DFT results

1T-platinum(IV) sulfide ((10-10) plane strained biaxially by -3%) was studied in r2SCAN+D3(BJ), where its volume equals 18 Å³ per atom. When unstrained PtS2 (P-3m1) is measured, the volume is 18.26 Å³/atom (diffraction).
monoclinic MgAgAl4 in C2/m, #12 ((001) plane strained biaxially by +1.6%) was studied in PET-OMat-S (machine-learned potential), where its volume equals 18 Å³ per atom.
Within HSE06 hybrid DFT, orthorhombic ordered Ba0.5Sr0.5MnSnSb in Amm2, #38 is found to have a volume of 30 Å³ per atom.
Within HSEsol, TiCu4Al3 in P4/mmm is found to have a volume of 13 Å³ per atom.
Within SevenNet-0 (machine-learned potential), ZnIn2S2Se2 in C2 is found to have a volume of 27 Å³ per atom.
trigonal W4V2CN in P-3m1, #164 was studied in HSE06 hybrid DFT, where its volume equals 13 Å³ per atom.
Within GGA-PBEsol, rhombohedral HfNbWC2 in R3m, #160 is found to have a volume of 13 Å³ per atom.
Within MACE-MPA-0 (machine-learned potential), Ti2AlSi in P4/mmm is found to have a volume of 15 Å³ per atom.
Within HSEsol, orthorhombic NbGa in Cmcm, #63 ((010) plane strained biaxially by -1%) is found to have a volume of 16 Å³ per atom.
Within HSE06 hybrid DFT, VAu3 in P4/mmm (remark: not the ground state; doubtful) is found to have a volume of 16 Å³ per atom.
Within mBEEF, trigonal CaMg5Bi4 in P-3m1, #164 is found to have a volume of 29 Å³ per atom.
Within r2SCAN+D3(BJ)+SOC, monoclinic ordered Cd0.5Hg0.25Zn0.25Te0.25Se0.5S0.25 in Pm, #6 is found to have a volume of 27 Å³ per atom.
rhombohedral In2Al5As6P in R3m, #160 was studied in PET-OMAD-S (machine-learned potential), where its volume equals 24 Å³ per atom.
Within MACE-MPA-0 (machine-learned potential), orthorhombic strontium stannate in Cmcm, #63 is found to have a volume of 14 Å³ per atom. Measurements on SrSnO3 (Pnma) find a volume of 13.13 Å³/atom (diffraction).
tetragonal SrAuPtSi2 in I-4m2, #119 was studied in HSE12s+SOC, where its volume equals 19 Å³ per atom.
tetragonal CsCd4P3 in P4/mmm, #123 was studied in r2SCAN meta-GGA, where its volume equals 26 Å³ per atom.
Within PET-MAD-S 1.6 (machine-learned potential), tetragonal TiTa2Mo in P4/mmm, #123 is found to have a volume of 17 Å³ per atom.
trigonal AlBN2 in P3m1, #156 (under an applied pressure of 2 GPa) was studied in r2SCAN meta-GGA, where its volume equals 8 Å³ per atom.
hexagonal TiPtGe in P-6m2, #187 was studied in HSE06 hybrid DFT, where its volume equals 15 Å³ per atom.
Within rVV10, β-lead monoxide is found to have a volume of 20 Å³ per atom. When it is measured, the volume is 19.30 Å³/atom (diffraction).
Within r2SCAN meta-GGA, cubic rubidium tantalate in Pm-3m, #221 is found to have a volume of 13 Å³ per atom. When RbTaO3 (C2/m) is measured, the volume is 16.53 Å³/atom (diffraction).
Within HSE06 hybrid DFT, Bi2O2Te in I4/mmm is found to have a volume of 20 Å³ per atom.
Within vdW-DF-C09, hexagonal Rh4CuAl5 in P-6m2, #187 is found to have a volume of 14 Å³ per atom.
tetragonal MgRh2Al in P4/mmm, #123 was studied in DFT-LDA, where its volume equals 13 Å³ per atom.